DFT results

Al3ZnMg3Ge2 (P-62m); SCAN+rVV10; calculated band gap 0.00 eV
TlAgGeF6 (P312), -1.5% biaxial strain in the (0001) plane; GGA-PBEsol; strain-induced change in total energy 1.703 meV atom⁻¹; average in-plane stress (tensile positive) -1.008 GPa
BaCsAs (P4/nmm); PET-OMat-S+D3(BJ) (machine-learned potential); lowest ω_opt(Γ) (< 0 if imaginary) 35.50 cm⁻¹
Ti4PSb3 (Cmmm); PET-OMat-S (machine-learned potential); V/N 20.3 Å^3/atom
SnB2O3H2 (P31m); HSE06 hybrid DFT; calculated direct band gap 5.140 eV; direction-averaged hole mass mh (harmonic mean) 0.502 m_e
SnSiGe2 (Pmm2), -0.8% uniaxial strain along [100]; HSE06 hybrid DFT; V/N 24.8 Å^3/atom
Mo2Ge (I4/mcm); HSE06 hybrid DFT; calculated band gap 0.00 eV
LiAsF6 (Fm-3m); GGA-PBEsol (remark: without LO-TO splitting); highest-frequency Γ mode without LO–TO splitting 671 cm⁻¹ [observed: LiAsF6 (R-3): highest zone-centre phonon = 712 cm⁻¹ (powder, infrared absorption)]
Si2AsN3 (P2_1); GGA-PBEsol; V/N 11.5 Å^3/atom
CuAl2-type In2Ag; PET-OMAD-S (machine-learned potential) (remark: without LO-TO splitting); highest-frequency Γ mode without LO–TO splitting 179 cm⁻¹
CuC4N3 (Ima2); HSE06+D3; calculated band gap 4.15 eV
AlInSb2 (P-4m2), -1.6% biaxial strain in the (001) plane; PET-MAD-S 1.6+D3(BJ) (machine-learned potential); lowest ω_opt(Γ) (< 0 if imaginary) 35.46 cm⁻¹
Hf3CN2 (I4/mmm); GGA-PBEsol; B0 271 GPa
CsInS2 (R-3m); TASK (remark: doubtful); direction-averaged hole mass mh (harmonic mean) 0.818 m_e
Zn3V2O8 (P-1), at 10 GPa; MACE-MPA-0 (machine-learned potential); lowest ω_opt(Γ) (< 0 if imaginary) -72.28 cm⁻¹
AsTe2 (C2/m); PET-OMat-S (machine-learned potential); lowest ω_opt(Γ) (< 0 if imaginary) -36.54 cm⁻¹
Sc4HfTiIr6 (C2/m); r2SCAN meta-GGA; lowest ω_opt(Γ) (< 0 if imaginary) 59.23 cm⁻¹
In2ScAlO6 (R-3); r2SCAN+rVV10; direction-averaged hole mass mh (harmonic mean) 2.166 m_e
Al3NiPt2 (R3m); r2SCAN meta-GGA; V/N 16.4 Å^3/atom
LiO2 (P2_1/c); GGA-PBEsol; calculated band gap 0.27 eV
Ti2FeIr2PdAl2 (P-4m2), +1% biaxial strain in the (001) plane; AM05; net magnetic moment μ 0.07 Bohr magnetons per atom
Cs2Ca2SbBi (P4mm); SCAN; enthalpy of formation -0.90 eV/atom
InSbSeTe2 (C2/m), +2% uniaxial strain along [010]; rVV10; V/N 31.7 Å^3/atom
AgPdO2 (Pmmm); MACE-MPA-0 (machine-learned potential) (remark: without LO-TO splitting); highest-frequency Γ mode without LO–TO splitting 471 cm⁻¹